## monoclinic In₂SeS (Cm)
TASK results
conduction-band effective mass: 0.30 m₀

## hanawaltite (Hg₇O₃Cl₂), (001) biaxial strain, ε∥ = +2%, ε⊥ = 0
DFT (LDA) results
remark: doubtful: it relaxed to a cell whose proportions differ from the given one's by over 8%
calculated bandgap energy: 0.81 eV

## IrCuZnGa (I-4m2), -1.2% biaxial strain in the (001) plane
DFT (r2SCAN) results
unit cell dimension a: 3.775 Å
unit cell dimension c: 7.429 Å
ρ: 12.26 g/cm³
average nearest-neighbor distance ⟨dNN⟩: 2.648 Å
shortest Zn–X distance (X in the first shell): 2.648 Å
maximum first-shell bond length around zinc: 2.669 Å

## tetragonal OsCoSn₄ (I422)
MVS results
average DOS within approximately ±0.2 eV of the Fermi level: 0.515 states/eV per atom

## tetragonal Rb₂AgHoF₆ (P4/mcc)
DFT-PBEsol results
magnetic moment: 0.40 μ_B/atom

## orthorhombic Cs₂ZnS₂ (Ibam)
PET-OMAD-S (machine-learned potential) results
volume per atom: 30.9 A^3/atom

## monoclinic C₂H₁₂Ga₂N₂ (P2₁/c), at 2 GPa
r2SCAN+D3(BJ) results
remark: without LO-TO splitting
top zone-centre optical mode: 3427 cm^-1

## In2Au4BiSb (Amm2), -1.6% uniaxial strain along [010]
DFT (r2SCAN) results
calculated bandgap energy: 0.00 eV

## hexagonal ScF₃ (scandium(III) fluoride) (P6₃/mmc), constrained to the YF₃ lattice
DFT (LDA) results
calculated Eg (direct): 4.099 eV

## LaN2 (Fm-3m)
DFT (LDA) results
remark: doubtful: the cell is unstable against strain in DFT
C11: 26.36 GPa
C12: 160.0 GPa
C44: 23.94 GPa

## tetragonal Ti₂CrCoPt₂Al₂ (P4̄m2)
PET-OMat-S (machine-learned potential) results
volume per atom: 14.1 A^3/atom

## Li2CdSn (F-43m)
DFT (r2SCAN) results
average DOS within approximately ±0.2 eV of the Fermi level: 0.048 states/eV per atom
shear modulus (VRH average): 26.82 GPa
VRH Young's modulus: 66.82 GPa
C11: 58.09 GPa
C12: 36.64 GPa
C44: 48.67 GPa

## ZnSc4As4S (R3m), -1.5% uniaxial strain along [11-20]
hybrid DFT (HSE06) results
calculated Eg (direct): 1.885 eV

## Cs2LiLuI6 (Fm-3m)
HSE12s results
calculated bandgap energy: 4.35 eV

## Co2MnGa (P4/mmm), started as P4/mmm (form 1)
SevenNet-l3i5 (machine-learned potential) results
remark: doubtful: it relaxed to a cell whose proportions differ from the given one's by over 8%
C44: 98.54 GPa
Poisson's ratio νH in the Hill approximation: 0.344
longitudinal acoustic velocity (polycrystalline average): 5.554 km s⁻¹
aggregate shear-wave velocity VS: 2.706 km s⁻¹
ΘD (elastic): 397.2 K
measured: Co2MnGa (L21 full Heusler, Fm-3m): Debye temperature = 360 K (single crystal, calorimetric, specific heat)

## ordered inverse spinel dizinc titanate, +0.75% equibiaxial strain in (001)
DFT-PBEsol results
calculated Eg (direct): 2.349 eV
measured: unstrained Zn2TiO4 (cubic inverse spinel, Fd-3m): optical gap = 3.44 eV (direct Tauc plot, phase assigned within multiphase powder, diffuse reflectance Tauc plot)

## Li7Mg5Ni4Ag2 (Cm), -1% biaxial strain in the (001) plane
DFT (r2SCAN) results
maximum first-shell bond length around nickel: 3.311 Å
(001) out-of-plane strain: 0.677 %

## monoclinic Pt₂VS₆ (C2/m)
DFT (LDA) results
magnetic moment: 0.11 μ_B/atom

## CoPtNi2Si4 (Pmm2)
PET-OMat-S (machine-learned potential) results
bulk modulus K: 181 GPa

## PbTiSe3 (Amm2)
TASK results
conduction-band effective mass: 0.83 m₀

## Sn3InN (Pm-3m)
hybrid DFT (HSE06) results
calculated bandgap energy: 0.00 eV

## orthorhombic Sr₄TiCoO₈ (Cmmm)
vdW-DF-C09 results
magnetic moment: 0.07 μ_B/atom

## monoclinic Cu₄SnGeTe₆ (Cm), under uniaxial strain of +0.5% in the [010] direction
DFT (r2SCAN) results
volume per atom: 27.8 A^3/atom

## rhombohedral Rb₂KAg₃Sb₂ (R3̄m)
DFT (r2SCAN) results
ΔHf: -0.41 eV per atom

## tetragonal YMnCuAs₂ (I4̄m2)
PBEsol+DMFT results
remark: not the ground state
highest long-lived on-site d-electron moment in the paramagnetic (PM) phase: 2.919 μ_B
largest instantaneous d-shell magnetic moment: 3.200 μ_B

## cubic Cu₆SnMoS₈ (F4̄3m), sheared by +1.8% between the [110] and [001] axes
DFT (r2SCAN) results
reciprocal of the direction-averaged inverse hole effective mass: 0.523 m₀
energy relative to the unstrained structure: 0.670 meV atom⁻¹
stress in shear: 0.595 GPa

## monoclinic NaBiW₂S₈ (C2/m)
DFT-PBEsol results
volume per atom: 22.2 A^3/atom

## D022 titanium trialuminide (I4/mmm)
hybrid DFT (HSE06) results
average DOS within approximately ±0.2 eV of the Fermi level: 0.316 states/eV per atom
average Fermi velocity: 6.576 10⁵ m/s
shear modulus (VRH average): 95.78 GPa
VRH Young's modulus: 224.7 GPa
C11: 211.2 GPa
C12: 93.47 GPa
measured: shear modulus = 93 GPa (tI8, polycrystal, average of single-crystal constants), Young's modulus = 215.7 GPa (D0_22), C11 = 217.7 GPa (tetragonal, single crystal), C12 = 57.7 GPa (tetragonal, single crystal)

## orthorhombic Ba₂RhPdSn₄ (Amm2)
DFT (r2SCAN) results
maximum first-shell bond length around palladium: 2.784 Å

## monoclinic Mo₅Ag₃Ni₂ (Cm), at 10 GPa
PET-OMat-S (machine-learned potential) results
volume per atom: 14.6 A^3/atom

## orthorhombic GeIF₃ (Cmc2₁), at 3 GPa
rVV10 results
remark: doubtful
reciprocal of the direction-averaged inverse hole effective mass: 1.079 m₀

## Ti3InN (Pm-3m), +2% biaxial strain in the (001) plane, other dimensions held
hybrid DFT (HSE06) results
calculated bandgap energy: 0.00 eV